1. Ne₆₃Ag in Fm3̄m: rev-vdW-DF2 atomic volume 23.2 Å^3/atom
2. NaZn₂InTe₄ in I4̄2m: HSE06+D3 atomic volume 31.4 Å^3/atom
3. KZnSb in P6₃/mmc: DFT (r2SCAN) atomic volume 31.2 Å^3/atom; vs expt.: volume = 31.24 Å³/atom (diffraction)
4. CuNbO₃ in C2/m: r2SCAN+rVV10 atomic volume 13.3 Å^3/atom; vs expt.: volume = 13.54 Å³/atom (diffraction)
5. YIn(AsO₄)₂ in I4̄m2: DFT (r2SCAN) atomic volume 12.6 Å^3/atom
6. scandium(III) telluride (Sc₂Te₃) in P3̄m1: r2SCAN+rVV10 atomic volume 30.6 Å^3/atom; vs expt.: Sc2Te3 (Fddd): volume = 29.41 Å³/atom (298 K, diffraction)
7. Pt₈Pb in C2/m, nonmagnetic calculation: DFT (r2SCAN) atomic volume 16.3 Å^3/atom
8. pyrochlore Gd₂Mo₂O₇: DFT (r2SCAN) atomic volume 12.6 Å^3/atom
9. Zr₃C₂ in R3̄m, nonmagnetic calculation: DFT (r2SCAN) atomic volume 15.7 Å^3/atom
10. Mg₄Zr in C2/m: DFT (r2SCAN) atomic volume 22.4 Å^3/atom
11. Sc₈C₅ in C2/m: r2SCAN+rVV10 atomic volume 16.2 Å^3/atom
12. FeNiSi in Pnma, nonmagnetic calculation: DFT (r2SCAN) atomic volume 10.5 Å^3/atom
13. TiNbSbO₆ in Pna2₁: DFT (r2SCAN) atomic volume 12.9 Å^3/atom
14. CaGeBr4 in R-3m: HSE06+D3 atomic volume 29.8 Å^3/atom
15. ordered Sc₄.₅Al₁.₅N in P3̄m1: DFT (r2SCAN) atomic volume 18.5 Å^3/atom
16. Hf₂Ta₂NbC₅ in R3m: DFT (r2SCAN) atomic volume 11.7 Å^3/atom
17. Sc₂CuGa₃ in Pmm2: DFT (r2SCAN) atomic volume 17.0 Å^3/atom
18. zinc-blende mercury telluride: DFT (r2SCAN) atomic volume 35.4 Å^3/atom; vs expt.: volume = 33.50 Å³/atom (diffraction)
19. SrCaGe in Pnma: DFT (r2SCAN) atomic volume 30.5 Å^3/atom; vs expt.: volume = 30.77 Å³/atom (diffraction)
20. ordered Ba₀.₅Sr₀.₅Hf₀.₅Zr₀.₅O₃ in F4̄3m: DFT (r2SCAN) atomic volume 14.4 Å^3/atom
21. orthorhombic lanthanum gallate: r2SCAN+rVV10 atomic volume 11.7 Å^3/atom; vs expt.: volume = 11.74 Å³/atom (diffraction)
22. double perovskite Ba₂YMoO₆: DFT (r2SCAN) atomic volume 14.8 Å^3/atom
23. Co₁₂Si₁₈H in Amm2, nonmagnetic calculation: DFT (r2SCAN) atomic volume 12.2 Å^3/atom
24. Cu4Mo5O17 in P-1: DFT (r2SCAN) atomic volume 12.0 Å^3/atom; vs expt.: volume = 12.15 Å³/atom (diffraction)
25. Cs₂NbF₆ in P3̄m1: DFT (r2SCAN) atomic volume 19.3 Å^3/atom; vs expt.: volume = 19.50 Å³/atom (293 K, diffraction)
26. Ba₃Ag₄Sn₄ in Immm: DFT (r2SCAN) atomic volume 28.9 Å^3/atom
27. Ba6ZrO8 in Fm-3m: DFT (r2SCAN) atomic volume 20.9 Å^3/atom
28. Co₇NiSi₁₆ in Fm3̄m: DFT (r2SCAN) atomic volume 12.5 Å^3/atom
29. TaNb2Mo2 in Cmcm: DFT (r2SCAN) atomic volume 16.9 Å^3/atom
30. MgCd4S5 in I-4: r2SCAN+rVV10 atomic volume 24.4 Å^3/atom
31. TaRhGa in Pnma: DFT (r2SCAN) atomic volume 15.4 Å^3/atom
32. K₂GeTe₃O₁₂ in R3̄m: DFT (r2SCAN) atomic volume 13.8 Å^3/atom